Simulation summary

Compound; Space group; System; Method; Remark; Result; expt.
Bi2 Te3; R-3m, no. 166; 2D slab, 2-layer-thick film; vdW-DF-C09; -; computed electronic band gap 0.60 eV; Bi2 Te3 (rhombohedral tetradymite, R-3m): band gap 0.14 eV (film, 10 layers, 300 K, ARPES)
Bi2Te2S; R-3m; sheet, 3 layers; MACE-MPA-0+D3(BJ) (machine-learned potential); -; cleaving energy 0.42 J m-2; -
N1 Zr1; P63/mmc, no. 194; C-on-N substitution (C_N), biaxial ε_∥ = +0.8% on (0001), doping level 1/18; LAK; doubtful: it includes the strain energy of another functional's geometry; substitution energy E_sub 1.94 eV; -
B31 NiSi; -; neutral Ni monovacancy (V_Ni), supercell size: 32 atoms; r2SCAN; -; electronic density of states near the Fermi level (within about 0.4 eV) 0.280 states/eV per atom; -
Hg1 Se1 Te1 Zn1; R3m, no. 160; Cu-on-Hg substitution (Cu_Hg), sublattice concentration 1/7; HSE06; -; "computed largest eigenvalue gap in the neighborhood of the Fermi level 0.353 eV; total spin magnetic moment of the cell 1.004 μB; highest spin moment of any atom 0.137 μB"; -
Cd1 Mg1 O4 Zn2; Amm2, no. 38; -; PBEsol; -; "hole conductivity effective mass (directional harmonic mean) 0.470 mₑ; polycrystalline shear modulus in the Voigt-Reuss-Hill approximation 27.04 GPa; VRH Young's modulus 75.14 GPa; highest Γ-point phonon frequency of the simulation cell 574.8 cm^-1; CdZn3O4–CdMg3O4 mixing energy (Amm2 endmembers as reference) -3.479 meV per atom; ν_H 0.390"; -
C49 ZrSi2 (001) surface; -; 11.0 Å thin film; r2SCAN; -; electronic density of states near the Fermi level (within about 0.2 eV) 0.260 states/eV per atom; -
As2 Ba2 Se5; P21, no. 4; neutral As monovacancy (V_As) (site 4 of 4), supercell size: 36 atoms; HSE06@PBE; -; "computed largest eigenvalue gap in the neighborhood of the Fermi level 0.800 eV; computed energy separation between the highest filled and lowest empty states 0.595 eV; total spin magnetic moment of the cell 0.996 μB; highest spin moment of any atom 0.134 μB"; undoped As2 Ba2 Se5 (monoclinic As2 Ba2 Se5 type, P21): band gap 1.45 eV (powder, diffuse reflectance)
anatase HfO2 (001) surface; -; 7.9 Å thin film; PW91; -; computed minimum direct energy gap 3.747 eV; bulk HfO2 (monoclinic, P21/c): smallest direct gap 5.61 eV (powder, 300 K, diffuse reflectance)
La1 P2 Pd2; Fmmm, no. 69; -; LDA; -; electronic density of states near the Fermi level (within about 0.4 eV) 0.306 states/eV per atom; -
Ge1 Si3 Sn2; Imm2, no. 44; -; PBEsol; -; "length of lattice vector a 4.120 Å; b 4.134 Å; c lattice constant 17.53 Å; density 4.385 g/cm³; avg. NN distance r_NN 2.497 Å; shortest distance between non-H atoms 2.415 Å"; -
Hf2NbN3; Immm; (001) surface, 14.2 Å film; PBEsol; -; electronic density of states near the Fermi level (within about 0.2 eV) 0.441 states/eV per atom; -
Ge1 Se8 Si1 Sn2; -; 2D slab; HSE06@PBE; -; computed electronic band gap 0.60 eV; -
Cu1 O1; -; (101)-oriented film, slab thickness of about 8 Å; LDA; -; WF 5.85 eV; -
Ti (001) surface; Fm-3m, no. 225; 12.3 Å thin film; PBEsol; -; WF 4.15 eV; Ti (P63/mmc): work function 4.33 eV
TaTe2; P63/mmc; sheet, 4 layers; optB88-vdW; doubtful; WF 4.50 eV; -